Calculated properties

In experiments on LiMnAs (tetragonal, antiferromagnetic, P4/nmm), the ordered moment is 3.72 μB (for Mn, 1.6 K, neutron powder diffraction). DFT-r2SCAN gives LiMnAs (P-62m) a largest site-resolved magnetic moment of 3.96 Bohr magnetons, a saturation magnetization of 0.00 T and a magnetic energy difference ΔE = E_other − EFM (lowest-energy other order) of -269 meV per magnetic atom.
DFT-r2SCAN predicts that CoLuMn (Imma) has a largest site-resolved magnetic moment of 3.23 Bohr magnetons, a saturation magnetization of 0.95 T, an absolute value of the spin polarization at EF of 54 % and a magnetic energy difference ΔE = E_other − EFM (lowest-energy other order) of 38 meV per magnetic atom.
DFT-PBE predicts that CrIr (P4/mmm) has a largest site-resolved magnetic moment of 2.45 Bohr magnetons, a saturation magnetization of 0.00 T, an absolute value of the spin polarization at EF of 0.0 % and a magnetic energy difference ΔE = E_other − EFM (lowest-energy other order) of -31 meV per magnetic atom.
DFT-PBE gives Ag2FeO4 (Fddd) a largest site-resolved magnetic moment of 1.00 Bohr magnetons, a saturation magnetization of 0.00 T, an absolute value of the spin polarization at EF of 0.0 % and a magnetic energy difference ΔE = E_other − EFM (lowest-energy other order) of -29 meV per magnetic atom.